DFT results

Crystal, Space group, Case, Theory, Theoretical band gap [eV], expt.
orthorhombic Cd4SSe2Te, Amm2, 4 GPa, HSE, 1.2, -
orthorhombic HfTe5 (hafnium pentatelluride), Cmcm, +1.5% [001] uniaxial strain, HSE06+D3(BJ), 0.0, "unstrained HfTe5 (Cmcm): band gap = 0.02 eV (single crystal, Arrhenius fit of resistance)"
monoclinic Ni4In3Sn3, P2/c, -, HISS, 0.0, -
ZrPd3, Pm-3m, -, r²SCAN, 0.0, -